First-principles data

According to PET-OMAD-S (machine-learned potential), Zr3Pd4Bi2As2 in I-42m has a volume per atom of 21.7 A^3/atom.

At the DFT (r2SCAN) level, K2RbTeH in #123 shows a volume per atom of 32.2 A^3/atom.

According to PET-OMAD-S+D3(BJ) (machine-learned potential), SO3 in #52 has a volume per atom of 8.3 A^3/atom. Experiment gives SO3 (Pna21) a volume of 14.49 Å³/atom (diffraction).

At the rev-vdW-DF2 level, 1T-TaSe2 (uniaxial strain ∥ [1-100]: +1%) shows a volume per atom of 22.3 A^3/atom. Measurements on unstrained TaSe2 (P63/mmc) find a volume of 21.67 Å³/atom (diffraction).